First-principles data

[PET-MAD-S 1.6 (machine-learned potential)] KAg3Se2 [C2/m], +2.4% (010) biaxial strain: average volume per atom = 25 Å³/atom [lab value: unstrained KAg3Se2 (C2/m): volume = 23.98 Å³/atom (diffraction)]
[HSE06@PBE] CdZn5S6 [P3m1], biaxially strained by +3% in the (0001) plane, cell otherwise fixed: calculated minimum direct band gap = 2.413 eV
[PBEsol] Zn3STe2 [C222], biaxially strained by +2.4% in the (001) plane, cell otherwise fixed: harmonic average of the effective mass of holes over crystal directions = 0.212 m_0, strain energy per atom = 9.603 meV per atom, mean in-plane stress σ_∥ (positive = tensile) = 2.769 GPa
[PBEsol] TaPt3 [Pmmn]: average volume per atom = 15 Å³/atom [lab value: volume = 15.39 Å³/atom (diffraction)]
[PBE] SnGeSiN4 [Pm] (remark: doubtful): harmonic average of the effective mass of holes over crystal directions = 1.678 m_0
[GFN1-xTB (tight binding)] TaMo3S8 [P-6m2]: N(E) within ~0.4 eV of E_F = 0.218 states/eV per atom, Hill shear modulus = 23.69 GPa, Hill-averaged Young's modulus = 62.22 GPa, elastic modulus C11 = 149.5 GPa, elastic modulus C12 = 46.34 GPa, elastic modulus C13 = 12.66 GPa
[PBE] Pb5C3Ge2 [R3m]: formation energy = 1.1 eV/atom
[PBEsol] ScSbSTe2 [Cm]: crystallographic density D_x = 5.469 g cm⁻³, mean nearest-neighbor separation = 2.745 angstrom, cell length a = 19.91 angstrom, unit cell dimension b = 3.974 angstrom, cell length c = 7.031 angstrom, cell angle beta (conventional cell) = 97.56 degrees
[rev-vdW-DF2] HgBr2 [P42/nmc], -2% biaxial strain in the (001) plane: average volume per atom = 33 Å³/atom [lab value: unstrained HgBr2 (Cmc21): volume = 32.73 Å³/atom (diffraction)]
[LDA] NbMoS4 [P-6m2], +2% (0001) biaxial strain: Fermi-level density of states = 0.452 states/eV per atom, strain energy per atom = 11.34 meV per atom, mean in-plane stress σ_∥ (positive = tensile) = 5.108 GPa
[PBE] MnFe2Pt3 [P2/m]: N(E) within ~0.2 eV of E_F = 0.639 states/eV per atom, spin polarisation in the vicinity of the Fermi level = -20.47 %, largest on-site spin moment = 3.526 μB
[PET-OMat-S (machine-learned potential)] Nb3W3C5 [Cm]: K_0 = 211 GPa
[RPBE] Hf3Ti3NiAl2 [Amm2]: calculated band gap = 0.0 eV
[PBEsol] MnFePtNi5 [P4/mmm], -1% (100) biaxial strain: net magnetization = 1.2 μB/atom
[SCAN] Ge2Sb2Te5 [Cm], biaxially strained by +3% in the (001) plane, cell otherwise fixed: calculated band gap = 0.0 eV [lab value: unstrained Ge2Sb2Te5 (amorphous): optical gap = 0.7 eV (Tauc gap, r = 2, approximate, Tauc plot)]
[PBEsol] LuTiSi2O7 [C2/c]: average volume per atom = 12 Å³/atom
[Stillinger-Weber (force field)] wurtzite CdTe [P6_3mc]: average volume per atom = 34 Å³/atom [lab value: CdTe (F-43m): volume = 34.01 Å³/atom (diffraction)]
[PBE] MnFePtNi [Pmmm], biaxially strained by +2.4% in the (010) plane, cell otherwise fixed: N(E) within ~0.2 eV of E_F = 1.036 states/eV per atom, mean Fermi velocity ⟨v_F⟩ = 2.966 10⁵ m/s, spin polarisation in the vicinity of the Fermi level = -54.18 %, largest on-site spin moment = 3.353 μB, strain energy per atom = 15.99 meV per atom, mean in-plane stress σ_∥ (positive = tensile) = 7.908 GPa
[PBE+D3(BJ)] SnCuO2 [P4mm]: N(E) within ~0.2 eV of E_F = 0.461 states/eV per atom, mean Fermi velocity ⟨v_F⟩ = 3.224 10⁵ m/s
[LDA] GeSi4C [Imm2], ε_[001] = +1%, uniaxial: N(E) within ~0.2 eV of E_F = 0.057 states/eV per atom, strain energy per atom = 0.796 meV per atom, longitudinal stress in uniaxial tension (+) or compression (−) = 1.530 GPa
[PBE] LiBiCl4, isolated sheet, +0.75% in-plane biaxial strain: E_vac − E_CBM = 4.7 eV
[Stillinger-Weber (force field)] Hg2SSe [P3m1], -3% biaxial strain in the (0001) plane, other dimensions held (remark: without LO-TO splitting): highest-frequency Γ mode without LO–TO splitting = 356 cm-1
[PBE] MoCo2B4 [Immm], ε_[001] = -3%, uniaxial: average volume per atom = 8 Å³/atom [lab value: unstrained MoCo2B4 (Immm): volume = 8.34 Å³/atom (diffraction)]
[PET-OMat-S+D3(BJ) (machine-learned potential)] Ga3AlIn2N6 [P31m]: frequency of the lowest Γ-point optical mode (negative values denote imaginary frequencies) = 117.7 cm-1
[PBE] RuNiPd [Fmm2]: calculated band gap = 0.0 eV
[PBE] In4Al3GaS12 [R3]: average volume per atom = 20 Å³/atom
[PBE] monoclinic Cr3Se4 [C2/m], ε_[010] = +0.8%, uniaxial: cell length a = 13.30 angstrom, unit cell dimension b = 3.703 angstrom, cell length c = 6.418 angstrom, crystallographic density D_x = 5.577 g cm⁻³, mean nearest-neighbor separation = 2.549 angstrom, minimum first-shell distance around Se = 2.509 angstrom [lab value: Cr3Se4 (C2/m): b = 3.607 Å (diffraction, on the paper's own axes); unstrained Cr3Se4 (monoclinic, NiAs-related, C2/m): density = 5.818 g/cm³ (X-ray density, X-ray diffraction)]
[PBEsol] BaSrTi2O6 [P4/mmm]: average electron effective mass = 0.55 m_0
[RPBE] PbGeSSe [Pmn2_1], applied [001]–[100] shear of +3%: harmonic average of the effective mass of holes over crystal directions = 0.470 m_0
[rev-vdW-DF2] SnCd3Se2Te2 [P4mm] (remark: doubtful): cell length c = 11.90 angstrom
[r2SCAN] CoPt3Ge4 [Pm], +0.75% biaxial strain in the (001) plane (remark: doubtful: the average over energy may be far from the value at the Fermi level itself, and can even change the other way): N(E) within ~0.2 eV of E_F = 0.323 states/eV per atom
[PBEsol] HfV2TiO8 [Cmm2]: net magnetization = 0.2 μB/atom